{"formula": "Ni₃Sn₂ (100)", "sg": "Pnma", "case": "film 7.1 angstroms in thickness", "xc": "r²SCAN", "remark": "doubtful: it includes the strain energy of another functional's geometry", "surface energy [J m-2]": 1.49}
{"formula": "beta-Nb2N", "sg": "P-31m", "case": "(10-10) surface, 13.7 Å film", "xc": "revPBE", "remark": "doubtful: it includes the strain energy of another functional's geometry", "surface energy [J m-2]": 2.63}
{"formula": "Sb₂S₃", "sg": "R3̄m", "case": "nanosheet, 3-layer", "xc": "PBE+D3(BJ)", "E_vac − E_VBM [eV]": 5.51}
{"formula": "Hf₂Cd (001)", "sg": "I4/mmm", "case": "film 6.9 angstroms in thickness", "xc": "r2SCAN+rVV10", "workfunction [eV]": 4.26}
{"formula": "GeBi₂Te₄", "sg": "R3m", "case": "tin incorporated on the bismuth sublattice (SnBi) (site 1 of 2), -1.5% biaxial strain in the (0001) plane (indexed on the ordered cell), 1 in 8", "xc": "rVV10", "unit-cell edge length a [angstrom]": 4.357, "unit cell dimension c [angstrom]": 42.86, "mean dopant–neighbour distance over the 6 closest atoms [angstrom]": 3.196, "ΔV_atom/V_atom [%]": -0.288}
{"formula": "ordered Ta₀.₅Nb₀.₅Co₂", "sg": "F4̄3m", "xc": "LDA", "remark": "doubtful: the average over energy may be far from the value at the Fermi level itself, and can even change the other way", "spin polarisation of the electronic states near the Fermi level [%]": -0.42}
{"formula": "khatyrkite (Al₂Cu)", "experiment": "formation enthalpy -40.2 kJ/mol, or -0.139 eV/atom (θ)", "xc": "PBEsol", "heat of formation [eV atom⁻¹]": -0.18}
{"formula": "rock-salt SnSe (110)", "case": "film 8.4 angstroms in thickness", "xc": "PET-OMAD-S (machine-learned potential)", "surface energy [J m-2]": 0.30}
{"formula": "In3Al2GaS2Se4", "sg": "Cm", "xc": "PBE+D3(BJ)", "average bond length from Ga to its 4 closest atoms [angstrom]": 2.516, "average bond length from Al to its 4 closest atoms [angstrom]": 2.492}
{"formula": "B₄P₃N", "sg": "P4̄3m", "case": "selenium incorporated on the phosphorus sublattice (SeP), sublattice concentration 1/12", "xc": "r²SCAN", "remark": "doubtful: it includes the strain energy of another functional's geometry", "substitutional energy [eV]": 2.38}
{"formula": "MgSc₂S₄", "sg": "Fd3̄m", "case": "neutral scandium-on-magnesium antisite (ScMg), supercell size: 28 atoms", "experiment": "undoped MgSc2S4 (Fd-3m): band gap 3.0 eV (powder, 300 K, optical)", "xc": "LDA", "remark": "doubtful: the cell isn't fully relaxed", "calculated largest energy gap near the Fermi level [eV]": 1.571, "calculated energy gap between occupied and unoccupied states [eV]": 0.000}
{"formula": "PtNiSi", "sg": "F-43m", "xc": "PBEsol", "unit-cell edge length a [angstrom]": 5.479}
{"formula": "Mn3Sn", "sg": "P63/mmc", "case": "(0001) surface, 8.5 Å film", "xc": "PBEsol", "workfunction [eV]": 4.52}
{"formula": "CdO", "sg": "P4₂/mmc", "experiment": "CdO (Fm-3m): volume 12.94 Å³/atom (diffraction)", "xc": "PET-OMat-S (machine-learned potential)", "mean atomic volume [Å3/atom]": 16.8}
{"formula": "ScAl₃O₆", "sg": "R3", "case": "cobalt incorporated on the scandium sublattice (CoSc), sublattice concentration 1/4", "xc": "r²SCAN", "remark": "doubtful", "calculated largest energy gap near the Fermi level [eV]": 2.553}
{"formula": "wurtzite InP", "sg": "P6₃mc", "experiment": "InP (P63mc): band gap 1.42 eV (nanostructure, 300 K, photoluminescence)", "xc": "BLYP", "calculated largest energy gap near the Fermi level [eV]": 0.528, "calculated energy gap between occupied and unoccupied states [eV]": 0.528}
{"formula": "Y₂Si₃N₄O₃ (100)", "sg": "P4̄2₁m", "case": "film 3.8 angstroms in thickness", "xc": "PBEsol", "EA [eV]": 2.50}
{"formula": "MgZnCd₄O₆", "sg": "Cm", "xc": "PBEsol", "volumetric mass density [g/cm3]": 6.015, "mean nearest-neighbour distance [angstrom]": 2.044, "unit-cell edge length a [angstrom]": 6.076, "b-axis lattice constant [angstrom]": 10.53, "unit cell dimension c [angstrom]": 5.482, "β (conventional cell) [degrees]": 90.07}
{"formula": "Ba₃P", "sg": "P3̄1m", "case": "potassium incorporated on the barium sublattice (KBa), sublattice concentration 1/18", "xc": "BLYP", "remark": "doubtful: it includes the strain energy of another functional's geometry", "substitutional energy [eV]": 0.28}
{"formula": "L21 MnAu₂Al (110)", "case": "film 9.0 angstroms in thickness", "xc": "PBE", "net magnetic moment μ [Bohr magnetons per atom]": 1.04}
{"formula": "Ni", "case": "slab cut parallel to the (111) plane, ~10 Å thick", "xc": "PBE", "DOS near EF (about ±0.2 eV) [states/eV per atom]": 1.709, "spin polarisation of the electronic states near the Fermi level [%]": -80.51, "largest atomic spin magnetic moment [Bohr magnetons]": 0.713}
{"formula": "WReCo2P2", "sg": "Pmn21", "case": "(100) surface, 7.6 Å film", "xc": "SevenNet-l3i5 (machine-learned potential)", "surface energy [J m-2]": 1.85}
{"formula": "δ-GaSe", "sg": "P6₃mc", "case": "nanosheet, 1-layer", "experiment": "GaSe (phase not stated): electron affinity 3.35 eV", "xc": "PBE+D4", "EA [eV]": 3.71}
{"formula": "PbScAlSnO₆", "sg": "R3", "xc": "SevenNet-0 (machine-learned potential)", "elastic stiffness coefficient c44 [GPa]": 50.06, "ω_max(Γ) of the simulation cell [cm⁻¹]": 655.1, "mixing energy relative to PbAl₂SnO₆ and PbSc₂SnO₆ in the R3 structure [meV atom⁻¹]": -14.51, "Voigt-Reuss-Hill Poisson ratio ν_VRH": 0.311, "longitudinal sound velocity vl (polycrystalline) [km/s]": 5.656, "S-wave velocity of the polycrystalline material [km/s]": 2.964}